Ti₃Zn (space group Pmm2, #25), -1.5% biaxial strain in the (001) plane | WC | calculated VBM–CBM gap: 0.0 eV
ordered Mg₀.₂₅Cd₀.₅Zn₀.₂₅O (space group Amm2, #38) | HSE06+D3(BJ) | calculated VBM–CBM gap: 1.9 eV
BaLaBiCl8 (space group C2), +2% uniaxial strain along [010] | DFT (PBE) | calculated VBM–CBM gap: 3.2 eV
ordered RuGe₀.₅Si₀.₅ (space group P4/mmm, #123), +2% biaxial strain in the (110) plane | WC | calculated VBM–CBM gap: 0.0 eV [experiment: unstrained RuGe0.5Si0.5 (alloy, P213): band gap = 0.2 eV (electrical transport)]
Cs2AuInBr6 (space group Fm-3m) | r2SCAN meta-GGA | calculated VBM–CBM gap: 0.0 eV
YIn₃O₆ (space group R3, #146) | r²SCAN+D3(BJ) | calculated VBM–CBM gap: 2.6 eV
Sn₃PtSe₈ (space group P-3m1, #164), +1.6% biaxial strain in the (0001) plane | PBE0 | calculated VBM–CBM gap: 1.1 eV
La₂ScIn₉ (space group P-3m1, #164), +3% biaxial strain in the (0001) plane, other dimensions held | DFT (PBEsol) | calculated VBM–CBM gap: 0.0 eV
CsSnCl₂Br perovskite (space group P4/mmm, #123), +2% biaxial strain in the (001) plane | PBEsol+D3(BJ) | calculated VBM–CBM gap: 0.7 eV [experiment: unstrained CsSnCl2Br (alloy, Pm-3m): band gap = 2.42 eV (diffuse reflectance)]
ordered W₀.₅Mo₀.₅S₂, two-dimensional crystal, +0.75% biaxial strain in its plane | DFT (PBE) | calculated VBM–CBM gap: 1.6 eV
Ti₃MoCN (space group Imm2, #44), -1.5% uniaxial strain along [010] | DFT (PBE) | calculated VBM–CBM gap: 0.0 eV
LaPt₅ (space group P6/mmm, #191), +3% biaxial strain in the (0001) plane, other dimensions held | DFT (PBE) | calculated VBM–CBM gap: 0.0 eV [experiment: unstrained LaPt5 (CaCu5 type, P6/mmm): band gap = 0 eV (a metal, no gap)]
C40 CrSi2 (space group P6222) | rSCAN | calculated VBM–CBM gap: 0.6 eV [experiment: band gap = 0.3 eV (approximate)]
TaNbO5 (space group Pm), at 12 GPa | GW (G0W0 from PBEsol) | calculated VBM–CBM gap: 4.2 eV
ordered ScIn₀.₅Ga₀.₅Se₃ (space group R3, #146) | HSEsol | calculated VBM–CBM gap: 1.6 eV
ordered Cd₀.₅Zn₀.₅Sc₂O₄ (space group F-43m, #216) | r2SCAN meta-GGA | calculated VBM–CBM gap: 3.6 eV
hexagonal yttrium phosphate | PBE0 | calculated VBM–CBM gap: 8.1 eV [experiment: YPO4 (I41/amd): band gap = 8.1 eV]
ordered InAs₀.₈Sb₀.₂ (space group I-4m2, #119) | HSE06 hybrid DFT | calculated VBM–CBM gap: 0.3 eV
Ga₂S₂Te (space group I4₁md, #109), -3.6% biaxial strain in the (001) plane | PBE0@PBE | calculated VBM–CBM gap: 3.4 eV
BePbSTe (space group R3m), +2.4% uniaxial strain along [11-20], other dimensions held | rev-vdW-DF2 | calculated VBM–CBM gap: 0.0 eV
NbSSe (space group P-6m2, #187), +0.75% biaxial strain in the (0001) plane | GFN1-xTB (tight binding) | calculated VBM–CBM gap: 0.0 eV
TaW₂Si₆ (space group C2/m, #12) | r2SCAN meta-GGA | calculated VBM–CBM gap: 0.0 eV
MgZn₂O₃ (space group Imm2, #44), +1.6% biaxial strain in the (001) plane | DFT (PBEsol) | calculated VBM–CBM gap: 1.4 eV [experiment: MgZn2O3 (alloy, P63mc): band gap = 3.99 eV (film, optical transmission)]
Ga₄Al₂PAs₅ (space group Cm, #8), +1.5% biaxial strain in the (100) plane | DFT (PBEsol) | calculated VBM–CBM gap: 0.7 eV
NbVN₂ (space group Pmm2, #25), -0.5% uniaxial strain along [100] | DFT (PBEsol) | calculated VBM–CBM gap: 0.0 eV
ordered W₀.₅Mo₀.₅Se₁.₅Te₀.₅ (space group P3m1, #156) | PBE+D3(BJ) | calculated VBM–CBM gap: 0.6 eV
ordered Zr₀.₅Ti₀.₅TaIr₂Si₂ (space group Pm, #6) | WC | calculated VBM–CBM gap: 0.0 eV
MgIr2O4 (space group Fd-3m), +3% biaxial strain in the (001) plane, other dimensions held | HSE06@PBE | calculated VBM–CBM gap: 2.4 eV
GaPSe₄ (space group I-4, #82), -3.6% biaxial strain in the (001) plane, other dimensions held | HSE06@PBE | calculated VBM–CBM gap: 2.1 eV
ordered W₀.₅Mo₀.₅O₃ (space group Cmm2, #35) | DFT (PBE) | calculated VBM–CBM gap: 1.2 eV
ordered W₀.₅Mo₀.₅STe (space group P-6m2, #187), +3% biaxial strain in the (0001) plane | PBE+D3(BJ) | calculated VBM–CBM gap: 0.0 eV
ScYGa₂N₄ (space group R3m, #160) | PBE+rVV10L | calculated VBM–CBM gap: 0.7 eV